According to PBEsol, AlInAsP (Pmm2) ((001)-plane biaxial strain: -1%) has a reciprocal of the direction-averaged inverse hole effective mass of 0.181 m_e, an E_strained − E_unstrained of 1.616 meV atom⁻¹ and an average in-plane stress (σ_xx + σ_yy)/2 (tensile > 0) of -1.013 GPa.

At the PBE level, cesium peroxide (CsO) (Immm) (under 1 GPa) shows a calculated band gap E_g of 1.75 eV.

According to AM05, Ta3Nb2C5 (C2/m) has a near-Fermi-level density of states (DOS, window half-width ≈ 0.2 eV) of 0.328 states/eV per atom.

According to PBE, Pt2GeSi (P4/mmm) has a lowest zone-center optical phonon frequency (negative if imaginary) of -61.28 cm^-1.

At the PBEsol level, NiPd (C2/m) shows a smallest separation between any palladium atom and another atom of 2.551 Å.

At the r2SCAN+D4 level, ZnMgO2 (P3m1) ((10-10)-plane biaxial strain: -1%) shows an effective mass of electrons of 0.33 m_e.

According to r²SCAN, MnP-type NiSi (Pnma) has a near-Fermi-level density of states (DOS, window half-width ≈ 0.2 eV) of 0.260 states/eV per atom.

At the PBE level, ScAuF4 (R-3m) shows a density ρ of 6.270 g/cm3, a mean distance to the closest neighbouring atom of 2.183 Å, a lattice parameter a of 3.767 Å, a unit-cell parameter c of 20.56 Å and an average distance from the Au site to its 8 nearest neighbors of 2.685 Å.

According to PBE, MoW6N7 (Cm) has a near-Fermi-level density of states (DOS, window half-width ≈ 0.4 eV) of 0.529 states/eV per atom.

At the SevenNet-0 (machine-learned potential) level, PtPdGeSi (Pm) ((001)-plane biaxial strain: +1.5%) shows a mean atomic volume of 16.2 Å^3/atom.

At the LDA level, InAlAsSb (P3m1) (+1% uniaxial strain along [11-20]) (remark: without LO-TO splitting) shows a maximum zone-center phonon frequency (no LO-TO splitting) of 303 cm^-1.

At the PBEsol level, a sheet of HfSSe shows a lowest zone-center optical phonon frequency (negative if imaginary) of 108.0 cm^-1.

At the PBEsol level, Hg4MgS5 (I-4) (uniaxial strain ε = -1.5% along [110]) shows a mean atomic volume of 24.8 Å^3/atom.

At the PBEsol level, NbTaAs2 (Imm2) ((001)-plane biaxial strain: -0.5%) shows a calculated band gap E_g of 0.00 eV.

At the r²SCAN level, Hf2CN (C2/m) shows an average distance from the Hf site to its 6 nearest neighbors of 2.287 Å.

At the PBE+D3(BJ) level, Re2S2SeTe (P3m1) shows a total magnetic moment per atom of 0.08 μB/atom.

According to PET-OMat-S (machine-learned potential), Rb3ZnCl5 (I4/mcm) has a ΔE_f of -1.89 eV/atom.

At the GFN1-xTB (tight binding) level, rock-salt TiC (Fm-3m) shows a Hill shear modulus of 140.4 GPa, a Young's modulus E in the Hill approximation of 359.6 GPa, an elastic modulus C11 of 463.5 GPa, an elastic modulus C12 of 177.4 GPa, an elastic modulus C44 of 138.7 GPa and an isotropic Poisson ratio (VRH) of 0.280. Experiment gives it a shear modulus of 182 GPa (cubic, polycrystal, 293 K), a Young's modulus of 440 GPa, a C11 of 500 GPa (NaCl structure), a C12 of 110 GPa (single crystal), a C44 of 180.9 GPa (single crystal, 298 K) and a Poisson's ratio of 0.19.

At the LDA level, In4NAs3 (Pmm2) ((010)-plane biaxial strain: +1%) shows a maximum distance from As to its first-shell neighbors of 2.656 Å and a relative change in the (010) interplanar spacing of -0.694 %.

At the PBEsol level, AlCu2Ni (P2/m) ((010)-plane biaxial strain: +3.6%) shows a near-Fermi-level density of states (DOS, window half-width ≈ 0.2 eV) of 0.434 states/eV per atom, a mean magnitude of the group velocity on the Fermi surface of 5.468 10⁵ m/s, an E_strained − E_unstrained of 20.53 meV atom⁻¹ and an average in-plane stress (σ_xx + σ_yy)/2 (tensile > 0) of 7.961 GPa.

At the PBEsol level, NiAs-type chromium monotelluride shows a near-Fermi-level density of states (DOS, window half-width ≈ 0.2 eV) of 0.725 states/eV per atom, a mean magnitude of the group velocity on the Fermi surface of 3.583 10⁵ m/s, a spin polarization near E_F of 38.77 % and a largest on-site spin moment of 3.263 Bohr magnetons. Experiment gives it an ordered moment of 2.45 μB (NiAs type, for Cr).

According to MACE-MPA-0 (machine-learned potential), SnTiCa2O6 (P4/mmm) (constrained to the Pb2TiSnO6 lattice) (remark: without LO-TO splitting) has a maximum zone-center phonon frequency (no LO-TO splitting) of 732 cm^-1.

At the PBE level, φ-AgIn2 (I4/mcm) (+1.2% biaxial strain in the (100) plane) shows a near-Fermi-level density of states (DOS, window half-width ≈ 0.2 eV) of 0.422 states/eV per atom and an average in-plane stress (σ_xx + σ_yy)/2 (tensile > 0) of 0.893 GPa.

At the PBE level, Ni4GeSi3 (Pm) shows a density ρ of 6.452 g/cm3, a mean distance to the closest neighbouring atom of 2.303 Å, a lattice parameter a of 5.246 Å, a b of 3.378 Å, a unit-cell parameter c of 5.688 Å and a β (conventional cell) of 90.05 deg.

According to HSE06@PBE, AlB5As6 (Amm2) has a calculated band gap E_g of 0.76 eV.

According to WC, SnSi3O8 (Immm) has an effective mass of electrons of 0.35 m_e.

At the PBEsol level, GaInPAs (Cm) (+1.5% uniaxial deformation along [010], cell otherwise fixed) shows an E_strained − E_unstrained of 1.886 meV atom⁻¹ and a uniaxial stress σ (positive in tension) of 1.758 GPa.

At the PBE level, lithium hexafluorophosphate (LiPF6) (R-3) (under biaxial strain of +3% in the (0001) plane, other dimensions fixed) shows a calculated band gap E_g of 7.43 eV.

According to PBEsol, Hg4PbSeTe4 (R3m) has a mean atomic volume of 35.5 Å^3/atom.

According to PBEsol, Hg6S5Se (P3m1) has a ΔE_f of -0.20 eV/atom.

According to PBE+D3(BJ), CrVS4 (P2/m) has a total magnetic moment per atom of 0.28 μB/atom.

At the r²SCAN level, Ga3Al5As8 (P3m1) (-2.4% biaxial strain in the (11-20) plane) shows a relative change in the (11-20) interplanar spacing of 1.605 %.